Simulation summary

According to r2SCAN+rVV10, trigonal RbTh₂P₃ (space group P3̄m1) has a calculated least direct gap of 1.18 eV. According to the study of adsorption in HSE06+D4 (starting from r2SCAN's structures), the (001) face of monoclinic AgTiTaO₅ (space group C2/m) (slab: large) has an adsorption energy of CO by HSE06+D4 of -0.36 eV. At the r²SCAN level, the (011̄5) face of rhombohedral ScTi₂Tc₄ (space group R3̄m) shows a surface energy of 2.66 J/m2. At the r2SCAN+rVV10 level, tetragonal KSrMg₂SnSi (space group P4/nmm) shows a formation energy of -0.38 eV/atom. At the r2SCAN+rVV10 level, PdRuSbTe3 (space group P21) shows a formation energy of -0.34 eV/atom. At the r²SCAN level, tetragonal RbNbO₃ (space group P4mm) shows a volume of 16.2 Å³/atom. Measurements on RbNbO3 (P-1) find a volume of 17.27 Å³/atom (diffraction). According to r²SCAN, the (011̄1) face of trigonal NaAg₂Te₂ (space group P3̄m1) has a work function of 5.23 eV. According to r2SCAN+rVV10, the (0001) face of trigonal Cs₂O (space group P3̄m1) has an ionization energy of 1.76 eV. According to RPBE, the (211) face of tetragonal ZrNi₄P₂ (space group P4₂/mnm) has an adsorption energy of H by RPBE of -0.61 eV, an adsorption energy of CH3 by RPBE of 0.58 eV and an adsorption energy of H less that of CH3 by RPBE of -1.19 eV. At the r²SCAN level, Na5Au3Hf4O12 (space group C2/m) shows a bulk modulus of 95 GPa. According to r²SCAN, Ba2Th3CSb3 (space group P63/mcm) has a density of 8.17 g/cm³, a cohesive energy of 5.03 eV/atom and a states at Fermi level of 0.765 per eV per atom. According to r2SCAN+rVV10, ilmenite-type ZnGeO₃ has a bulk modulus of 203 GPa. At the PBEsol level, the (100) surface of NbNi6Si (space group Pm-3m) (no spin) shows a surface energy of 2.51 J/m2. At the r2SCAN+U level, Co2As2O5 (space group C2) shows a formation energy of -1.28 eV/atom. According to r²SCAN, monoclinic Ag₃Al₅S₉ (space group Cc) has an electronic permittivity by r2SCAN of 5.20. According to r²SCAN, monoclinic Os₄ZnAl₆Si (space group C2) has a volume of 13.6 Å³/atom.